Calculated properties

Measurements on ZnSiP2 (I-42d) find a band gap of 2.2 eV (approximate value). We ran GW (G0W0@HSE06) on chalcopyrite-type zinc silicon diphosphide and found that its computed bandgap energy is 2.16 eV.

We ran HSE06 on the (11-20) surface of CsIrS2 [P63/mmc] (7.5 Å film) and found that its computed bandgap energy is 1.49 eV.

When the (112̄0) facet of trigonal BaInTeO₆ [P312] (10.9-Å-thick slab) is calculated with r2SCAN, the computed bandgap energy is 0.00 eV.

When a 2D sheet of monoclinic Zr₂NbSe₆ [C2/m] (1-layer-thick film) is calculated with r2SCAN+D3(BJ), the computed bandgap energy is 0.00 eV.

In experiments on bulk Cd2ZnSe3 (alloy, P63mc), the band gap is 1.99 eV (295 K, photoluminescence). When the (010) facet of orthorhombic Cd₂ZnSe₃ [Imm2] (12.6-Å-thick slab) is calculated with HSE12, the computed bandgap energy is 2.42 eV.

We ran PBEsol on the (100) facet of tetragonal YMn₂Si₂ [I4/mmm] (3.8-Å-thick slab) and found that its computed bandgap energy is 0.00 eV.

We ran HISS+SOC on the (010) facet of monoclinic ZnSnAsSb [Cc] (12.9-Å-thick slab) and found that its computed bandgap energy is 0.84 eV.

When the (112̄0) facet of rhombohedral SrMgZn₂ [R3̄m] (9.2-Å-thick slab) is calculated with HSE06, the computed bandgap energy is 0.00 eV.

We ran PBEsol on the (010) facet of monoclinic HfNb₂MoC₄ [C2/m] (7.9-Å-thick slab) and found that its computed bandgap energy is 0.00 eV.

When the (112̄0) facet of rhombohedral CdAlSbS [R3m] (6.4-Å-thick slab) is calculated with HISS, the computed bandgap energy is 1.94 eV.

When orthorhombic BaSrNi₂Pb₆ [Amm2] is calculated with SCAN, the computed bandgap energy is 0.00 eV.

When the (010) facet of monoclinic MgCd₃SSe₃ [Cm] (4.2-Å-thick slab) is calculated with TASK, the computed bandgap energy is 3.83 eV.

When the (010) surface of AgGaSTe [Cc] (12.7 Å film) is calculated with PBEsol, the computed bandgap energy is 1.31 eV.

When Be3N2 (Ia-3) is measured, the band gap is 3.8 eV (film, ellipsometry). When the (10-10) surface of Be3N2 [P63/mmc] (9.8 Å film) is calculated with HSE06, the computed bandgap energy is 3.95 eV.

When a 2D sheet of monoclinic SbAsO₃ [P2₁/c] (layer count 2) is calculated with HSE06+D3, the computed bandgap energy is 4.86 eV.

In the lab, MgBi2O6 (P42/mnm) shows a band gap of 1.8 eV (powder, optical band gap). When trirutile-type MgBi₂O₆ is calculated with GW (G0W0@r2SCAN), the computed bandgap energy is 1.05 eV.

When the (10-10) surface of In2PSb [P-3m1] (6.9 Å film) is calculated with r2SCAN, the computed bandgap energy is 0.00 eV.

We ran HISS on tetragonal Ti₅In₂Sn [I4/mmm] and found that its computed bandgap energy is 0.00 eV.

When tetragonal RuGeSi [P4/nmm] is calculated with PBEsol, the computed bandgap energy is 0.00 eV.

We ran HSE06 on rhombohedral MgPbF₆ [R3̄] and found that its computed bandgap energy is 5.59 eV.

When the (0001) facet of hexagonal Pd₂Sn₃ [P6₃/mmc] (6.5-Å-thick slab) is calculated with PBEsol+DMFT, the computed bandgap energy is 0.00 eV.

When the (010) facet of monoclinic Ba₂Y₂O₅ [C2/m] (6.4-Å-thick slab) is calculated with HSE12, the computed bandgap energy is 3.51 eV.

We ran PBEsol on triclinic MoWP₂O₈F₂ [P1̄] and found that its computed bandgap energy is 0.00 eV.

When a 2D sheet of monoclinic PoHgSe₂ [C2/m] (layer count 3) is calculated with HSE06+D3, the computed bandgap energy is 1.15 eV.